C2H12F6N6Ti (C2/m) (at 8 GPa) was studied in LDA+U, where its calculated min. direct gap equals 2.817 eV.

Within LDA, orthorhombic F (Fmmm) is found to have a calculated min. direct gap of 2.467 eV.

orthorhombic PdTl2F3Br (Amm2) (+2.25% shear strain between [001] and [100]) was studied in B3PW91, where its calculated min. direct gap equals 3.223 eV.

As measured, GeSe (Pnma) has a smallest direct gap of 1.15 eV (single crystal, room-temperature absorption). Within HSE06, tetragonal GeSe (I4/mmm) (remark: doubtful) is found to have a calculated min. direct gap of 1.254 eV.

K3Ba6Bi2SbO3 (C2/m) was studied in LAK, where its calculated min. direct gap equals 0.430 eV.

Within optB88-vdW, triclinic C2H7N3O2 (P-1) is found to have a calculated min. direct gap of 3.819 eV.

Within HSE06, Cd2AlNS2 (Cmc21) is found to have a calculated min. direct gap of 2.681 eV and a hole eff. mass (directional harmonic avg.) of 0.713 mₑ.

Within DD-r2SCANH, orthorhombic AuKS2 (Cmcm) (on the lattice of RbAuS2) is found to have a calculated min. direct gap of 3.062 eV.

When unstrained CdCu2GeS4 (orthorhombic, Pmn21) is measured, the band gap is 2.05 eV. Within sX-LDA, wurtzite-stannite CdCu2GeS4 (Pmn2_1) (+0.8% uniaxial strain along [001]) is found to have a calculated min. direct gap of 1.796 eV.

Ba6SnO8 (Fm-3m) was studied in evGW@r2SCAN, where its calculated min. direct gap equals 3.012 eV.

Within PBEsol+D3, rhombohedral SiI3 (R-3) is found to have a calculated min. direct gap of 2.597 eV.

Cs2PdO2 (Immm) (on the lattice of Rb2PdO2) was studied in PBEsol, where its calculated min. direct gap equals 1.232 eV.

Within HSE06, NaLi2Rh3S6 (R-3) (+0.8% uniaxial strain along [0001]) is found to have a calculated min. direct gap of 2.154 eV, a hole eff. mass (directional harmonic avg.) of 1.490 mₑ, a strain energy of 0.268 meV/atom and a uniaxial stress (tension positive) of 0.658 GPa.

Within DSH+SOC, C4H4Cl2HgN2O (P21/c) is found to have a calculated min. direct gap of 6.083 eV.

orthorhombic SnNa2Br4 (Cmmm) was studied in DD-RSH-CAM, where its calculated min. direct gap equals 4.512 eV.

alpha-KrF2 was studied in DD-RSH-CAM, where its calculated min. direct gap equals 9.143 eV.